Computed values

[r2SCAN+rVV10] BiNi₃N (Cmcm): average volume per atom = 15 Å^3/atom
[DFT (PBEsol)] Mn₄Nb₃ZrSb₄ (P4̄3m): average volume per atom = 18 Å^3/atom
[r2SCAN+rVV10] Cu3Si2Bi3 (P1): average volume per atom = 22 Å^3/atom
[DFT (r2SCAN)] Cu₃CaGe₄O₁₂ (Im3̄): average volume per atom = 9 Å^3/atom
[DFT (r2SCAN)] WNbInN₄ (Cm): average volume per atom = 12 Å^3/atom
[DFT (r2SCAN)] InSi₃N₅ (Pna2₁): average volume per atom = 12 Å^3/atom
[DFT (r2SCAN)] RuGd₂O₅ (C2): average volume per atom = 13 Å^3/atom
[DFT (r2SCAN)] Dy₂Eu₃Si₃ (P4/mmm): average volume per atom = 29 Å^3/atom
[DFT (r2SCAN)] Ti3Cr3GeSiSb (P-6): average volume per atom = 16 Å^3/atom
[DFT (r2SCAN)] BaTa3GaN (P21): average volume per atom = 22 Å^3/atom
[DFT (r2SCAN)] CuNiW₂ (I4̄m2): average volume per atom = 14 Å^3/atom
[r2SCAN+U] CuFeCrO3 (Cmcm): average volume per atom = 10 Å^3/atom
[r2SCAN+rVV10] Mg5CrAs4 (P3m1): average volume per atom = 20 Å^3/atom
[DFT (r2SCAN)] In₅C₃ (P2₁/c): average volume per atom = 21 Å^3/atom
[DFT (r2SCAN)] AlB (P2/m): average volume per atom = 11 Å^3/atom
[DFT (PBEsol)] Pd₆Ni₂B (Pmmm): average volume per atom = 13 Å^3/atom
[DFT (r2SCAN)] TiCu3Au2 (Cmcm): average volume per atom = 14 Å^3/atom
[r2SCAN+U+rVV10] Sn₂CoO₆ (P2₁): average volume per atom = 12 Å^3/atom
[DFT (r2SCAN)] Ag₂FeMg (Fm3̄m): average volume per atom = 16 Å^3/atom
[r2SCAN+rVV10] Cs2BaMn4P4 (I4/mmm): average volume per atom = 24 Å^3/atom
[optB86b-vdW] Cu₃K₃P₂ (R3̄m): average volume per atom = 23 Å^3/atom; vs experimental value: volume 23.53 Å³/atom (diffraction)
[DFT (r2SCAN)] Ta₇Si (P2/m): average volume per atom = 17 Å^3/atom
[r2SCAN+rVV10] GeB2Se5 (Pmmn): average volume per atom = 22 Å^3/atom
[DFT (r2SCAN)] W₂Mn₂O₉ (Pmmn): average volume per atom = 14 Å^3/atom